DFT results

AsMo<sub>2</sub>P<sub>3</sub>Ta<sub>2</sub> (Cm, no. 8) by PBEsol -> electronic DOS in a window of about ±0.2 eV centered on the Fermi energy 0.317 states/eV per atom
Mg2H2O3 (P-3m1), P substituting for O (6-fold site), 1 in 12 by r2SCAN+D3(BJ) -> net spin magnetisation per cell 1 Bohr magnetons, max. atomic spin moment m<sub>s</sub> 0.324 Bohr magnetons
InAlSb2 (P-4m2) by RPBE -> calculated band gap E<sub>g</sub> 0.64 eV
CoFeNi (P3m1, no. 156), (11-20) face, 6.2 Å film by PBEsol -> total magnetic moment per atom 1.71 Bohr magnetons per atom
Ge<sub>6</sub>S<sub>3</sub>Se<sub>2</sub>Te (P3m1, no. 156), neutral O<sub>i</sub>, 36-atom cell, from the pure elements by MACE-MPA-0 (machine-learned potential) -> defect formation enthalpy ΔH<sub>f</sub> -1.90 eV
Au<sub>2</sub>Cu<sub>2</sub>InSn<sub>3</sub> (P3m1, no. 156) by revPBE+D3(BJ) -> calculated band gap E<sub>g</sub> 0.00 eV
Co<sub>2</sub>Cu<sub>11</sub>NiPt<sub>2</sub> (I4/mmm, no. 139) by PET-OMat-S (machine-learned potential) -> shear modulus (VRH average) 56.99 GPa, polycrystalline Young's modulus (Hill) 153.3 GPa, maximum zone-centre vibrational frequency of the computational cell 255.6 1/cm, ΔE<sub>mix</sub> vs. P4/mmm PtCoNi<sub>6</sub> and P4/mmm PtCoCu<sub>6</sub> 4.167 meV atom⁻¹, Poisson's ratio from the Hill-averaged bulk and shear moduli 0.345, polycrystalline longitudinal elastic wave velocity v<sub>l</sub> 4.726 km/s
BiBr<sub>2</sub>Cl<sub>2</sub>Li (Cmmm, no. 65), neutral Vac<sub>Li</sub>, 24-atom cell, from the pure elements by PBE+D3(BJ) (remark: doubtful) -> defect formation enthalpy ΔH<sub>f</sub> 4.24 eV
SiO2, (001) film, about 9 Å thick by PBE -> E<sub>vac</sub> − E<sub>VBM</sub> 8.06 eV
AsIn<sub>3</sub>P<sub>2</sub> (Cm, no. 8) by PET-OMat-S (machine-learned potential) -> shear modulus (VRH average) 28.84 GPa, polycrystalline Young's modulus (Hill) 73.33 GPa, Poisson's ratio from the Hill-averaged bulk and shear moduli 0.271, hardness (Vickers, empirical estimate) 4.355 GPa
AlAsGa<sub>2</sub>Sb<sub>2</sub> (Imm2, no. 44), (100) face, 4.3 Å film by WC -> calculated direct gap E<sub>g</sub>,dir 0.863 eV
AlGaO<sub>3</sub> (R3c, no. 161), Hg<sub>Ga</sub>, 1 in 8 by WC (remark: doubtful: it includes the strain energy of another functional's geometry) -> ΔE<sub>sub</sub> 5.60 eV
ruthenium (Fm-3m, no. 225), (111) face, 15.2 Å film by PBEsol -> mean NN distance 2.618 Å, film thickness t from the outermost nuclear positions 12.91 Å, minimum atomic pair distance r<sub>min</sub> 2.585 Å
wurtzite cadmium selenide, (10-10) face, 14.9 Å film by PBEsol -> E<sub>vac</sub> − E<sub>VBM</sub> 5.69 eV [lab value: CdSe (wurtzite, P63mc): ionisation energy 6.62 eV (photothreshold)]
Al<sub>4</sub>Be<sub>5</sub>Fe<sub>2</sub> (C2/m, no. 12), Zn<sub>Be</sub> (site 3 of 3), 1 in 15 by PBE -> a 7.606 Å, cell length b 4.402 Å, c 7.877 Å, average of the 6 shortest interatomic distances from the doping site 2.304 Å, relative change in volume per atom 1.973 %
AlGa3As4 (Cm) by MACE-MPA-0 (machine-learned potential) -> ΔE<sub>mix</sub> vs. P63mc GaAs and P63mc AlAs -1.346 meV atom⁻¹
baddeleyite (zirconia) by PBEsol -> atomic volume 11.6 Å³ per atom [lab value: volume 11.74 Å³/atom (diffraction)]
indium nitride, (11-20) face, 7.2 Å film by PW91 -> E<sub>vac</sub> − E<sub>CBM</sub> 4.90 eV [lab value: InN (P63mc): electron affinity 5.8 eV (approximate value)]
CHfNZr (R3m, no. 160), neutral C<sub>i</sub>, 28-atom cell by PBE -> electronic DOS in a window of about ±0.4 eV centered on the Fermi energy 0.238 states/eV per atom
NiPt, thin (110)-oriented layer, about 12 Å thick ({100} on the underlying cubic axes) by LDA -> electronic DOS in a window of about ±0.2 eV centered on the Fermi energy 1.732 states/eV per atom, spin polarization P close to the Fermi level -47.56 %, max. atomic spin moment m<sub>s</sub> 0.776 Bohr magnetons
AsGe<sub>2</sub>V (R3m, no. 160), isolated sheet, 2 layers by rev-vdW-DF2 -> mean NN distance 2.501 Å, thickness between the outermost atoms 10.91 Å, mean interlayer d-spacing 6.683 Å
ordered InP<sub>0.5</sub>Sb<sub>0.5</sub> (P3m1, no. 156), (11-20) face, 4.4 Å film by r2SCAN (remark: doubtful: it includes the strain energy of another functional's geometry) -> E<sub>surf</sub> 0.36 J/m2
niobium phosphide (I4<sub>1</sub>md, no. 109), (110) face, 7.0 Å film by rSCAN -> WF 3.93 eV
CNbTi (P3m1, no. 156), (11-20) face, 7.6 Å film by PBEsol -> E<sub>surf</sub> 3.03 J/m2